{"formula": "silicon dioxide", "sg": "Pccn", "xc": "DFT (PBEsol)", "ΔEf [eV/atom]": -2.87, "lab value": "SiO2 (cristobalite): formation enthalpy -909.5 kJ/mol (298 K)"}
{"formula": "CaGeCO", "sg": "R3m", "xc": "SevenNet-0 (machine-learned potential)", "remark": "doubtful: it relaxed to a cell whose proportions differ from the given one's by over 8%", "ΔEf [eV/atom]": -0.14}
{"formula": "Al4SnO8", "sg": "C2/m", "xc": "DFT (PBEsol)", "ΔEf [eV/atom]": -2.74}
{"formula": "Sn2ZrPb3O9", "sg": "P-3m1", "xc": "SevenNet-0 (machine-learned potential)", "ΔEf [eV/atom]": -1.76}
{"formula": "Mg3GeO4", "sg": "Cm", "xc": "rev-vdW-DF2", "ΔEf [eV/atom]": -2.40}
{"formula": "Ru2SrBaO6", "sg": "Imm2", "xc": "WC", "remark": "doubtful: it includes the strain energy of another functional's geometry", "ΔEf [eV/atom]": -1.84}
{"formula": "InCa2Ge", "sg": "Fmmm", "xc": "vdW-DF-cx", "remark": "doubtful: it includes the strain energy of another functional's geometry", "ΔEf [eV/atom]": -0.57}
{"formula": "Bi2SnSe4", "sg": "I-4m2", "xc": "PET-OMat-S (machine-learned potential)", "ΔEf [eV/atom]": -0.30}
{"formula": "LuCsS2O8", "sg": "C2/m", "xc": "PBE+D3", "remark": "doubtful: it includes the strain energy of another functional's geometry", "ΔEf [eV/atom]": -2.12}
{"formula": "V2ZrHf2O10", "sg": "R3m", "xc": "DFT (PBE)", "remark": "doubtful: it includes the strain energy of another functional's geometry", "ΔEf [eV/atom]": -2.89}
{"formula": "PbHfLaKO6", "sg": "F-43m", "xc": "WC", "remark": "doubtful: it includes the strain energy of another functional's geometry", "ΔEf [eV/atom]": -2.49}
{"formula": "zirconium titanate", "sg": "P-4m2", "xc": "DFT (PBE)", "remark": "doubtful: it includes the strain energy of another functional's geometry", "ΔEf [eV/atom]": -3.09, "lab value": "ZrTiO4 (alloy, Pbcn): formation enthalpy -2024 kJ/mol (298.15 K, oxide-melt solution calorimetry)"}
{"formula": "NiPt3Te4", "sg": "R3m", "xc": "rev-vdW-DF2", "ΔEf [eV/atom]": -0.27}
{"formula": "NbBaO3", "sg": "P63/mmc", "xc": "DFT (LDA)", "remark": "doubtful: it includes the strain energy of another functional's geometry", "ΔEf [eV/atom]": -3.15}
{"formula": "GaInBi2O6", "sg": "P-3m1", "xc": "DFT (PBEsol)", "ΔEf [eV/atom]": -1.13}
{"formula": "HfTaTi2Si4", "sg": "Pmm2", "xc": "PET-OMat-S (machine-learned potential)", "ΔEf [eV/atom]": -0.43}